DFT results

According to HSE, Sc2TcO5 (space group C2/m) has a calculated least direct gap of 3.26 eV and a density of 4.87 g/cm³.
At the HSE level, lithium silver carbide (Li3AgC4) (space group R32) shows a calculated least direct gap of 4.38 eV.
According to HSE, cesium zinc phosphide (CsZn4P3) (space group R-3m) has a calculated least direct gap of 1.30 eV.
According to HSE, AuClCsF2 (space group I4/mmm) has a calculated least direct gap of 2.71 eV.
According to HSE, TlF (thallium fluoride) (space group P6_3/mmc) has a calculated least direct gap of 3.92 eV.
At the HSE level, MoSbSe2 (space group P3m1) shows a calculated least direct gap of 1.88 eV.
At the HSE06+D3 level, lanthanum bismuth sulfide (LaBiS3) (space group Pnma) shows a calculated least direct gap of 1.86 eV, a density of 6.37 g/cm³ and an energy above competing phases of 14 meV/atom.
According to r²SCANh, lithium barium titanium nitride (Li4Ba3Ti2N6) (space group Pnnm) has a calculated least direct gap of 2.57 eV, a density of 4.06 g/cm³ and an energy above competing phases of 124 meV/atom.
At the HSE level, CaC2 (space group Pa-3) shows a calculated least direct gap of 4.86 eV.
At the HSEsol level, LaInSe2 (space group Amm2) shows a calculated least direct gap of 0.68 eV and a density of 6.69 g/cm³.
At the HSE level, chalcopyrite CuGaS2 (space group I-42d) shows a calculated least direct gap of 2.15 eV and a density of 4.33 g/cm³. Measurements on CuGaS2 (I-42d) find a band gap of 2.43 eV (chalcopyrite, 300 K) and a density of 4.36 g/cm³ (gallite).
According to GGA-PBE, B4Ge2Hg2O11 (space group C2) has a calculated least direct gap of 3.79 eV.
At the HSE level, potassium nickel aluminum oxide (KNi2AlO6) (space group Cmcm) shows a calculated least direct gap of 3.43 eV.
At the HSE level, BaInAlSe4 (space group Ama2) shows a calculated least direct gap of 3.35 eV.
According to r²SCAN+U, AlHNiO3 (space group Cmc2_1) has a calculated least direct gap of 3.80 eV.
According to r²SCAN, lead magnesium fluoride (Pb2MgF6) (space group Fmm2) has a calculated least direct gap of 5.48 eV.
According to HSE, K2Se3 (potassium triselenide) (space group Cmc2_1) has a calculated least direct gap of 1.62 eV.
At the HSE level, F4IKPb (space group I4mm) shows a calculated least direct gap of 3.05 eV.
According to r²SCAN, TlCu2TiF9 (space group Cmm2) has a calculated least direct gap of 1.28 eV.
According to r²SCAN+rVV10, sodium ruthenium niobium oxide (Na2RuNbO6) (space group P2_1/c) has a calculated least direct gap of 0.39 eV.
According to HSE, Li4PbO4 (lithium orthoplumbate) (space group Cmcm) has a calculated least direct gap of 3.14 eV, a density of 5.08 g/cm³ and an energy above competing phases of -26 meV/atom. In the lab, it shows a density of 4.98 g/cm³ (orthorhombic).
At the r²SCAN+U level, Li2MnSiO4 (lithium manganese silicate) (space group Cm) shows a calculated least direct gap of 3.59 eV.
At the HSE level, potassium platinum carbide (K2PtC2) (space group P-3m1) shows a calculated least direct gap of 1.68 eV.
At the HSEsol level, the Na-Sr-Bi compound NaSrBi (space group P-62m) shows a calculated least direct gap of 0.79 eV, a density of 5.43 g/cm³ and an energy above competing phases of -70 meV/atom.
According to HSE06+D3, BaBeHBr3 (space group P21/c) has a calculated least direct gap of 5.29 eV, a density of 4.08 g/cm³ and an energy above competing phases of 136 meV/atom.
At the r²SCAN+rVV10 level, thallium molybdenum selenide (Tl2MoSe4) (space group Pnma) shows a calculated least direct gap of 1.33 eV.
At the HSE level, Br2Pt2Se (space group I-4m2) shows a calculated least direct gap of 2.28 eV.
At the HSE level, IInTe (space group Pmn2_1) shows a calculated least direct gap of 2.31 eV.
At the HSE level, barium titanium tungsten oxide (BaTiWO6) (space group P6_322) shows a calculated least direct gap of 4.79 eV.
According to r²SCAN+rVV10, ClHg2NaO2 (space group Cccm) has a calculated least direct gap of 2.57 eV.
At the r²SCAN0 level, hexagonal lanthanum chloride (space group P6_3/m) shows a calculated least direct gap of 6.86 eV, a density of 3.79 g/cm³ and an energy above competing phases of -470 meV/atom. Experiment gives LaCl3 (P63/m) a band gap of 7.0 eV and a density of 3.89 g/cm³ (hexagonal).
According to HSE, Cl2F4K2Mn (space group I4/mmm) has a calculated least direct gap of 3.23 eV.